When HfGeO4 (space group I41/amd) (temperature: 300) is calculated with Boltzmann equation in PET-MAD, on a structure that the potential relaxed and DFT didn't, the off-diagonal fraction κ_OD/κ_L at 300 K (phonon Boltzmann transport, MLFF) is 2.00 %, the fraction of the scattering of heat-carrying phonons arising from four-phonon (4ph) processes at 300 K in a Boltzmann transport calculation with a machine learning interatomic potential (MLIP) is 4.0 %, the phonon mean free path at 50% cumulative lattice thermal conductivity at 300 K (BTE, machine-learning potential) is 52.2 nm, the 300 K lattice thermal conductivity (LTC) along a from the Peierls–Boltzmann equation using a machine-learned potential is 12.53 W/m-K, the κ_lat along the b axis at 300 K from the phonon Boltzmann equation with a machine-learned potential is 12.53 W/m-K and the c-axis lattice thermal conductivity at 300 K from the Boltzmann transport equation with a machine-learned potential is 16.55 W/m-K.
We ran ensemble Monte Carlo (on r2SCAN's valleys corrected by HSE06) on Cd2Si3Se6S2 (space group P2) (bands: hse06, direction: fastest, kelvin: 300, field: 100, length: 50) and found that its electron peak velocity v_peak is 1.07 10⁷ cm/s, its electric field to reach 90% of the maximum electron drift velocity is 95 kV/cm, its electric field at peak electron drift velocity is 150 kV/cm, its percentage fall in electron velocity from its maximum on doubling the field is 21 %, its electron drift velocity under an applied field of 100 kV/cm is 0.98 10⁷ cm/s and its ensemble-averaged electron energy at a field strength of 100 kV/cm is 0.107 eV.
We ran r²SCAN on K2Na2LiIn5O10 (space group R-3m) and found that its compression modulus is 104 GPa.
When LaScSe3 (space group Pnma) is calculated with HSE06, the theoretical minimum vertical gap between the valence and conduction bands is 2.26 eV.
We ran PBEsol on Zn(OH)2·H2O (space group P1) and found that its net magnetic moment μ is 0.0 μ_B/atom.
When PbSe (space group I41/amd) is calculated with r2SCAN+rVV10, the mean atomic volume is 28 A^3/atom. In the lab, PbSe (Fm-3m) shows a volume of 28.45 Å³/atom (120 K, diffraction).
When CsNdCuTe3 (space group Cmcm) is calculated with optB86b-vdW (remark: 4f moments left out), the net magnetic moment μ is 0.0 μ_B/atom.
When Ag2CdSnSe4 (space group I-4) (temperature: 300, bands: hse06, carriers: holes, doping: 19) is calculated with r2SCAN's bands fitted to HSE06's (with spin-orbit coupling), the HSE06 band gap of the underlying bands, including spin–orbit coupling is 0.83 eV.
We ran r2SCAN+rVV10 on Ca2BiMnSe4 (space group P4/mmm) (remark: the magnetic order is undecided) and found that its net magnetic moment μ is 0.0 μ_B/atom.
When ZnCoS2 (space group P-4m2) is calculated with r2SCAN+rVV10, the calculated density is 4.21 g/cc, the formation energy with respect to competing phases is 16 meV atom⁻¹ and the E_coh is 3.92 eV per atom.
When the (10-12) face of Ti4GeN3 (space group P63/mmc) is calculated with r²SCAN, the WF is 3.3 eV.
We ran phonons at Γ and the response to a field (r2SCAN+rVV10) on AgTe (space group Pbca) (temperature: 600, bands: hse06, carriers: electrons, doping: 19) and found that its zero-frequency dielectric constant ε(0) given to AMSET is 15.1 and its effective polar optical phonon energy ħω_po is 6 meV.